First-principles data

r2SCAN+rVV10, for the best-conducting or the mean polarisation gives AcBiI (space group Cmcm) a photon energy at which transitions between bands give an ε2 of 1 for the best-conducting or the mean polarisation of 0.42 eV and an energy of the lowest plasmon for the best-conducting or the mean polarisation of 11.14 eV.
r2SCAN gives ScCo$_{3}$B$_{2}$ (space group P6/mmm) a density of 6.67 g/cm³, an energy above competing phases of 7 meV/atom, a cohesive energy of 5.56 eV/atom and a states at Fermi level of 0.33 per eV per atom.
PBEsol predicts that HfSiS (space group I4/mmm) has a volume of 16.2 Å³ per atom. Experimentally, HfSiS (P4/nmm) has a volume of 16.52 Å³/atom (diffraction).
rev-vdW-DF2 gives Pb$_{2}$O (space group P4$_{2}$/mnm) a theoretical band gap of 0.00 eV.